Computed values

NbWS2Se2 (Pm, monoclinic), P substituting for S (site 1 of 4), 25% P by r2SCAN+D3(BJ) (remark: doubtful: the cells may differ in a second way, such as a distortion that only some of them made, so their differences needn't come from the stated change) -> electronic DOS in a window of about ±0.4 eV centered on the Fermi energy 0.452 states/eV per atom
AgCu, film, in (001) orientation,, about 9 Å thick, with Ir for the outermost Ag by GGA-PBEsol (remark: doubtful: the average over energy may be far from the value at the Fermi level itself, and can even change the other way) -> electronic DOS in a window of about ±0.2 eV centered on the Fermi energy 0.663 states/eV per atom
willemite-II Si3N4 (I-43d, cubic), neutral H in an interstitial position, 28-atom cell, Si-rich by GGA-PBE (remark: doubtful: it includes the strain energy of another functional's geometry) -> defect formation energy 3.5 eV
Ru2CoNi3Al6 (Cmmm, orthorhombic) by GGA-PBE -> electronic DOS in a window of about ±0.4 eV centered on the Fermi energy 0.418 states/eV per atom, Hill-averaged shear modulus GH 92.91 GPa, Young's modulus E in the Hill approximation 237.1 GPa, Voigt-Reuss-Hill Poisson ratio ν_VRH 0.276, vL (polycrystal) 6.738 km s⁻¹, aggregate shear-wave velocity VS 3.747 km s⁻¹
Zn6S2Se3Te (P3m1, trigonal), As substituting for Se (site 1 of 3), 1 in 9 by r²SCAN -> substitution energy 2.0 eV
Zr2Ti3MoN6 (Cm) by r²SCAN -> electronic DOS in a window of about ±0.4 eV centered on the Fermi energy 0.401 states/eV per atom
orthorhombic perovskite CdSnO3 by GGA-PBE -> theoretical bandgap 0.7 eV; vs measured: band gap 3.0 eV (powder)
CoCdAs (P4/nmm, tetragonal) by GGA-PBEsol -> cell length a 4.025 Å, c-axis lattice parameter 5.963 Å, calculated density 8.465 g/cm^3, nearest-neighbor distance averaged over all atoms 2.504 Å, shortest interatomic distance 2.398 Å